We ran PBEsol on Hf<sub>2</sub>ZrPd<sub>4</sub>Ge<sub>2</sub>Si<sub>2</sub> (Immm) and found that its lattice constant a is 3.960 Å, its lattice constant b is 6.777 Å, its lattice constant c is 13.16 Å, its density is 10.11 g/cm³ and its mean distance to the nearest neighbour is 2.560 Å.

In the lab, PbSe (Fm-3m) shows a density of 8.15 g/cm³ (300 K). We ran r²SCAN on PbSe (Pm-3m) and found that its lattice constant a is 3.767 Å, its density is 8.887 g/cm³ and its mean distance to the nearest neighbour is 3.263 Å.

When MnFeCo2Ge2 (Pmc21) is calculated with PBEsol, the lattice constant a is 3.729 Å, the lattice constant b is 6.984 Å, the lattice constant c is 5.533 Å, the density is 8.618 g/cm³ and the mean distance to the nearest neighbour is 2.357 Å.

Experimentally, C8H7BrO2Ru (P-1) has a = 6.108, b = 6.854, c = 11.658 Å (single crystal, 150 K, single-crystal X-ray diffraction, on the paper's own axes). When C8H7BrO2Ru (P-1) is calculated with r2SCAN+D3(BJ), the lattice constant a is 6.740 Å, the lattice constant b is 7.477 Å, the lattice constant c is 9.596 Å, the density is 2.332 g/cm³ and the mean distance to the nearest neighbour is 1.232 Å.